* TaWMoS<sub>6</sub> (P3m1): r2SCAN+D3(BJ) lattice constant a 3.222 Å, lattice constant c 18.30 Å, density 6.590 g/cm³, mean distance to the nearest neighbour 2.423 Å, shortest distance from W to its first shell of neighbours 2.414 Å, longest distance from W to its first shell of neighbours 2.416 Å
* 1T-tin diselenide: PBE+D3(BJ) lattice constant a 3.841 Å, lattice constant c 6.008 Å, density 5.984 g/cm³, mean distance to the nearest neighbour 2.731 Å, shortest distance from Sn to its first shell of neighbours 2.731 Å, longest distance from Sn to its first shell of neighbours 2.731 Å [observed: a = 3.811, c = 6.137 Å (powder X-ray diffraction), density = 6.01 g/cm³ (trigonal)]
* Ir<sub>5</sub>Sn<sub>7</sub> (I4mm), -3% biaxial strain parallel to (001): PBE lattice constant a 8.405 Å, lattice constant c 6.713 Å, density 12.55 g/cm³, mean distance to the nearest neighbour 2.629 Å, shortest distance from Sn to its first shell of neighbours 2.576 Å, longest distance from Sn to its first shell of neighbours 3.356 Å
* O3-sodium cobalt oxide (R-3m), [1-100] axis strained uniaxially by +1.6%: r2SCAN lattice constant a 2.917 Å, lattice constant c 15.38 Å, density 5.057 g/cm³, mean distance to the nearest neighbour 2.028 Å, shortest distance from Co to its first shell of neighbours 1.937 Å, longest distance from Co to its first shell of neighbours 1.951 Å [observed: unstrained NaCoO2 (rhombohedral layered, R-3m): a = 2.888, c = 15.599 Å (300 K, hexagonal setting, powder XRD)]
* W<sub>4</sub>S<sub>7</sub>Te (Cm), [100] axis strained uniaxially by -1.6%: PBE+D3(BJ) lattice constant a 10.88 Å, lattice constant b 6.404 Å, lattice constant c 6.556 Å, density 8.229 g/cm³, mean distance to the nearest neighbour 2.423 Å, shortest distance from Te to its first shell of neighbours 2.699 Å
* W<sub>3</sub>S<sub>5</sub>Se (Cm), +3% biaxial strain parallel to (001): PBE+D3(BJ) lattice constant a 5.667 Å, lattice constant b 9.816 Å, lattice constant c 6.315 Å, density 7.830 g/cm³, mean distance to the nearest neighbour 2.441 Å, shortest distance from S to its first shell of neighbours 2.425 Å
* Ca<sub>4</sub>GeBr<sub>4</sub> (P-43m): PBEsol lattice constant a 6.776 Å, density 2.949 g/cm³, mean distance to the nearest neighbour 2.912 Å
* Ti2PtNiSi2 (Pmn21), +1.5% biaxial strain in the (010) plane: PBEsol lattice constant a 3.756 Å, lattice constant b 6.116 Å, lattice constant c 7.281 Å, density 8.055 g/cm³, mean distance to the nearest neighbour 2.444 Å, shortest distance from Ni to its first shell of neighbours 2.365 Å
* KCuTiN2 (P-4m2), +0.5% biaxial strain in the (001) plane: PBEsol lattice constant a 3.577 Å, lattice constant c 6.128 Å, density 3.780 g/cm³, mean distance to the nearest neighbour 2.170 Å, shortest distance from Cu to its first shell of neighbours 2.017 Å, longest distance from Cu to its first shell of neighbours 2.017 Å
* MgZn<sub>5</sub>O<sub>6</sub> (R3), +1% biaxial strain parallel to (0001): PBE lattice constant a 5.751 Å, lattice constant c 15.70 Å, density 4.954 g/cm³, mean distance to the nearest neighbour 2.004 Å, shortest distance from O to its first shell of neighbours 1.994 Å, longest distance from O to its first shell of neighbours 2.028 Å
* Pr<sub>4</sub>Mn<sub>2</sub>As<sub>5</sub> (P-3m1): PBE lattice constant a 4.257 Å, lattice constant c 17.54 Å [observed: a = 4.246, c = 17.403 Å (powder X-ray diffraction)]
* half-Heusler MgCuBi (F-43m): PBEsol lattice constant a 6.337 Å, density 7.749 g/cm³, mean distance to the nearest neighbour 2.744 Å [observed: a = 6.256 Å (cubic fluorite-like)]
* RuCo2Ni2Si10 (R3m), at 4.5 GPa: PBEsol lattice constant a 3.750 Å, lattice constant c 47.27 Å, density 5.339 g/cm³, mean distance to the nearest neighbour 2.282 Å, shortest distance from Ni to its first shell of neighbours 2.286 Å, longest distance from Ni to its first shell of neighbours 2.371 Å
* lead zirconate (PbZrO<sub>3</sub>) (Amm2): PBE lattice constant a 4.165 Å, lattice constant b 5.926 Å, lattice constant c 6.080 Å, density 7.666 g/cm³, mean distance to the nearest neighbour 2.113 Å, shortest distance from Zr to its first shell of neighbours 2.028 Å [observed: a = 4.134, b = 5.89, c = 5.897 Å (diffraction, on the paper's own axes); PbZrO3 (Pbam): density = 8.3 g/cm³]
* Hf2Ti2VN5 (C2/m): r2SCAN lattice constant a 10.20 Å, lattice constant b 3.075 Å, lattice constant c 7.518 Å, density 9.244 g/cm³, mean distance to the nearest neighbour 2.085 Å, β of the conventional cell 119.1 °
* PbSbAsO6 (P312), -2.4% biaxial strain in the (0001) plane: PBEsol lattice constant a 5.027 Å, lattice constant c 5.546 Å, density 6.838 g/cm³, mean distance to the nearest neighbour 1.948 Å, shortest distance from Sb to its first shell of neighbours 1.985 Å, longest distance from Sb to its first shell of neighbours 1.985 Å
* WAsI (P-6m2): PBE+D3(BJ) lattice constant a 3.353 Å, lattice constant c 12.73 Å, density 10.34 g/cm³, mean distance to the nearest neighbour 2.674 Å, shortest distance from W to its first shell of neighbours 2.552 Å, longest distance from W to its first shell of neighbours 2.797 Å
* Ag3AsSe3 (R3c), at 1.5 GPa: r2SCAN lattice constant a 11.30 Å, lattice constant c 8.664 Å, density 6.612 g/cm³, mean distance to the nearest neighbour 2.480 Å, shortest distance from Ag to its first shell of neighbours 2.549 Å, longest distance from Ag to its first shell of neighbours 2.826 Å [observed: Ag3AsSe3 (R3c) at ambient pressure: a = 11.299, c = 8.759 Å (diffraction)]
* Ga3AlO6 (R3): PBE lattice constant a 4.996 Å, lattice constant c 13.49 Å, density 5.674 g/cm³, mean distance to the nearest neighbour 1.925 Å
* Mo2STe3 (P3m1), P3m1 order with 14% unlike pairs: rev-vdW-DF2 lattice constant a 3.446 Å, lattice constant c 13.70 Å, density 7.152 g/cm³, mean distance to the nearest neighbour 2.634 Å
* BaZrTe<sub>6</sub> (Amm2), -3% biaxial strain parallel to (001): PBE+D3(BJ) lattice constant a 4.182 Å, lattice constant b 4.196 Å, lattice constant c 26.43 Å, density 7.117 g/cm³, mean distance to the nearest neighbour 3.034 Å, shortest distance from Zr to its first shell of neighbours 2.966 Å
* SnGeSeTe, sheet: rev-vdW-DF2 lattice constant a 4.216 Å, lattice constant b 4.564 Å, mean distance to the nearest neighbour 2.728 Å, height between the outermost atoms 8.689 Å, shortest distance from Sn to its first shell of neighbours 2.733 Å, longest distance from Sn to its first shell of neighbours 3.232 Å
* BiNiSe3 (C2/m), at 4.5 GPa: rVV10 (remark: doubtful) lattice constant a 6.856 Å
* WMoO<sub>6</sub> (P42<sub>1</sub>2): LDA lattice constant a 5.134 Å, lattice constant c 7.837 Å, density 6.040 g/cm³, mean distance to the nearest neighbour 1.808 Å